Simulation summary

## MgCdSTe (Pmm2, orthorhombic), neutral Cd vacancy defect (VCd), 32-atom host supercell
DFT-HSE06 results
theoretical width of the largest electronic gap close to EF: 1.578 eV
theoretical HOMO-LUMO gap: 1.578 eV

## YInI6, neutral Y-on-In antisite in a sheet, 32-atom cell
HSE12s results
theoretical width of the largest electronic gap close to EF: 2.850 eV
theoretical HOMO-LUMO gap: 2.850 eV

## B3P2Sb (P3m1, trigonal), Si-for-P substitution (SiP) (site 4 of 4), 1 out of 16
DFT-r2SCAN results
theoretical width of the largest electronic gap close to EF: 0.394 eV
theoretical HOMO-LUMO gap: 0.000 eV

## cesium zirconate (Cmcm, orthorhombic), neutral O vacancy defect (VO) (3-fold site), 36-atom host supercell
DFT-HSE06 results
theoretical width of the largest electronic gap close to EF: 3.368 eV
theoretical HOMO-LUMO gap: 1.909 eV

## LaBi2O4I (P4/mmm, tetragonal), neutral I antisite on the Bi site (IBi), 32-atom host supercell
DFT-PBEsol results
theoretical width of the largest electronic gap close to EF: 1.660 eV
theoretical HOMO-LUMO gap: 1.660 eV

## YCuSnS3 (Ama2, orthorhombic), Mg-for-Cu substitution (MgCu), 1 out of 6
DFT-HSE06 results
theoretical width of the largest electronic gap close to EF: 2.100 eV
theoretical HOMO-LUMO gap: 0.000 eV

## KYGeS4 (P21), Se substituting for S (site 3 of 4), 1 in 16
DFT-HSE06 results
theoretical width of the largest electronic gap close to EF: 3.443 eV
theoretical HOMO-LUMO gap: 3.443 eV
expt.: undoped KYGeS4 (P21): band gap 3.15 eV

## Al2AsSb (I-42d, tetragonal), Ga-for-Al substitution (GaAl), doped with 3.12% gallium
SOGGA11-X results
theoretical width of the largest electronic gap close to EF: 3.524 eV
theoretical HOMO-LUMO gap: 3.524 eV

## corundum-type In2O3 (R-3c), Cu substituting for In, 25% Cu
DFT (LDA) results
remark: doubtful
theoretical width of the largest electronic gap close to EF: 0.549 eV
expt.: undoped In2O3 (corundum (α), R-3c): optical gap 3.7 eV

## zircon-type scandium vanadate, Y-for-Sc substitution (Y_Sc), 1 out of 6
DFT-HSE06 results
theoretical width of the largest electronic gap close to EF: 4.207 eV
theoretical HOMO-LUMO gap: 4.207 eV
expt.: undoped ScVO4 (I41/amd): optical gap 3.49 eV (77 K, lowest band of the luminescence excitation spectrum)

## Cs2MgCrH6 (P-3m1, trigonal)
CAM-B3LYP results
remark: doubtful
theoretical width of the largest electronic gap close to EF: 5.495 eV

## thallium(I) orthoborate (P6_3/m, hexagonal)
evGW@r²SCAN results
theoretical width of the largest electronic gap close to EF: 2.479 eV
theoretical HOMO-LUMO gap: 2.479 eV

## Hf2Ni2AlSb (Fdd2, orthorhombic)
DFT-HSE06 results
theoretical width of the largest electronic gap close to EF: 0.661 eV
theoretical HOMO-LUMO gap: 0.661 eV

## Pb3O4 (Pbam), Cd substituting for Pb (site 2 of 2), 1 in 12
DFT-HSE06 results
theoretical width of the largest electronic gap close to EF: 2.098 eV
theoretical HOMO-LUMO gap: 2.098 eV
expt.: undoped Pb3O4 (red lead, P42/mbc): band gap 2.25 eV

## Ca2LaFeO6 (R-3, rhombohedral), neutral H in an interstitial position (H_i), 40-atom host supercell
DD-r²SCANH results
remark: not the ground state
theoretical width of the largest electronic gap close to EF: 1.974 eV
theoretical HOMO-LUMO gap: 1.974 eV
M_tot per cell: 13 Bohr magnetons
maximum spin magnetic moment on a single atom: 3.328 Bohr magnetons

## PNO (I2_12_12_1, orthorhombic), As-for-P substitution (AsP), 1 out of 12
DFT-HSE06 results
theoretical width of the largest electronic gap close to EF: 5.939 eV
theoretical HOMO-LUMO gap: 5.939 eV

## calcium orthostannate (Imma, orthorhombic), Ga-for-Sn substitution (GaSn), 1 out of 4
DFT-HSE06 results
theoretical width of the largest electronic gap close to EF: 3.333 eV
theoretical HOMO-LUMO gap: 0.000 eV
M_tot per cell: 1 Bohr magnetons
maximum spin magnetic moment on a single atom: 0.239 Bohr magnetons
expt.: undoped Ca2SnO4 (Pbam): band gap 5.05 eV

## Cu3Nb2O8 (P-1, triclinic), Cr-for-Cu substitution (CrCu) (site 1 of 2), 1 out of 6
PBE0 results
remark: not the ground state; doubtful: the cell isn't fully relaxed
theoretical width of the largest electronic gap close to EF: 1.787 eV
theoretical HOMO-LUMO gap: 0.905 eV
M_tot per cell: 7 Bohr magnetons
maximum spin magnetic moment on a single atom: 2.577 Bohr magnetons
expt.: Cu3Nb2O8 (P-1): band gap 2.5 eV (film, 145 nm, 295 K, UV-vis absorption edge)

## MgAg2SnTe4 (I-42m, tetragonal), Zn-for-Mg substitution (ZnMg), 1 out of 5
TPSSh results
theoretical width of the largest electronic gap close to EF: 0.677 eV
theoretical HOMO-LUMO gap: 0.677 eV

## VP2O7 (C2/c, monoclinic), Ta-for-vanadium substitution (Ta_V), 1 out of 4
r²SCANh results
remark: doubtful
theoretical width of the largest electronic gap close to EF: 1.731 eV

## HfZr2SiC4 (P3m1, trigonal)
DFT-HSE06 results
theoretical width of the largest electronic gap close to EF: 1.425 eV
theoretical HOMO-LUMO gap: 1.425 eV

## Ba3In2O5Se (P4/mmm, tetragonal)
DFT-PBEsol results
theoretical width of the largest electronic gap close to EF: 0.388 eV
theoretical HOMO-LUMO gap: 0.388 eV

## In2Ga2P3As (Amm2, orthorhombic), neutral P vacancy defect (VP) (site 2 of 2), 32-atom host supercell
B1WC results
theoretical width of the largest electronic gap close to EF: 0.823 eV
theoretical HOMO-LUMO gap: 0.000 eV

## Al5Sb3Te3 (Pm, monoclinic)
DFT-HSE06 results
theoretical width of the largest electronic gap close to EF: 1.477 eV
theoretical HOMO-LUMO gap: 1.477 eV

## silica (C2, monoclinic), Sb-for-Si substitution (SbSi) (site 4 of 4), doped with 25% antimony
DFT-HSE06 results
theoretical width of the largest electronic gap close to EF: 3.145 eV
theoretical HOMO-LUMO gap: 1.833 eV
M_tot per cell: 1 Bohr magnetons
maximum spin magnetic moment on a single atom: 0.379 Bohr magnetons
expt.: undoped SiO2 (phase not stated): band gap 9.0 eV (indirect)

## YTlSeTe (R3m, rhombohedral), neutral Se self-interstitial (Se_i), 28-atom host supercell
DFT-HSE06 results
theoretical width of the largest electronic gap close to EF: 1.529 eV
theoretical HOMO-LUMO gap: 1.529 eV

## In6P2As3Sb (C2)
DFT-HSE06 results
theoretical width of the largest electronic gap close to EF: 0.557 eV
theoretical HOMO-LUMO gap: 0.557 eV

## Pb8SSe3Te4 (R-3m, rhombohedral), neutral H in an interstitial position (H_i), 32-atom host supercell
DFT-HSE06 results
theoretical width of the largest electronic gap close to EF: 0.739 eV
theoretical HOMO-LUMO gap: 0.000 eV

## SnSb2Te4 (R-3m), Ir substituting for Sn, 1 in 4
DFT-r2SCAN results
theoretical width of the largest electronic gap close to EF: 0.201 eV
theoretical HOMO-LUMO gap: 0.000 eV

## Gd6MoO12 (R-3, rhombohedral)
DFT-HSE06 results
theoretical width of the largest electronic gap close to EF: 3.191 eV
theoretical HOMO-LUMO gap: 3.191 eV
maximum spin magnetic moment on a single atom: 6.910 Bohr magnetons

## La3MnGaSe7 (P63), Te substituting for Se (site 2 of 3), 1 in 28
DFT-HSE06 results
remark: not the ground state
theoretical width of the largest electronic gap close to EF: 2.431 eV
theoretical HOMO-LUMO gap: 2.431 eV
M_tot per cell: 20 Bohr magnetons
maximum spin magnetic moment on a single atom: 4.564 Bohr magnetons

## InGaAlSb3 (P2), Tl substituting for Ga, 1 in 4
DFT-HSE06 results
theoretical width of the largest electronic gap close to EF: 0.724 eV
theoretical HOMO-LUMO gap: 0.724 eV